DFT results

SnSi3C2Ge2 (P3m1, no. 156)
functional: PET-MAD-S 1.6 (machine-learned potential)
bulk modulus: 105 GPa

ordered Ta0.5Nb0.5N (P-6, no. 174), +1% uniaxial strain parallel to [0001]
functional: DFT-PBEsol
density of states within about 0.4 eV of the Fermi level: 0.130 states/eV per atom
energy relative to the unstrained cell: 1.947 meV/atom
uniaxial stress, positive in tension: 5.594 GPa

silver tin phosphide Ag3SnP7 (P21/m, no. 11)
functional: DFT-PBEsol
remark: doubtful
mean electron effective mass: 0.31 electron masses

Se (Pmma)
functional: DFT-PBEsol
density of states within about 0.2 eV of the Fermi level: 0.470 states/eV per atom

lutetium titanium oxide Lu4Ti3O12 (R-3, no. 148)
functional: optB88-vdW
hole mass (harmonic mean over directions): 0.939 m_e

antimony (Sb) (Pm-3m, no. 221), at p = 4.5 GPa
functional: DFT (LDA)
volume: 26.6 Å³ per atom
experiment: Sb (Pm-3m) at ambient pressure: volume 31.55 Å³/atom (diffraction)

InSbSe3 (R3m, no. 160)
functional: DFT (r2SCAN)
mean electron effective mass: 0.18 electron masses

In3GaTe4 (P3m1)
functional: PBEsol+D3
remark: doubtful: the gap is so narrow that the bands may be crossed or inverted
calculated band gap: 0.05 eV